Zn4(P2S6)3 (C2/m): theory against experiment

Volume. Calculations give 21.52 Å³/atom with HSE06+D3 and 22.37 Å³/atom with r²SCAN+rVV10. In the lab it is 22.62 Å³/atom (diffraction).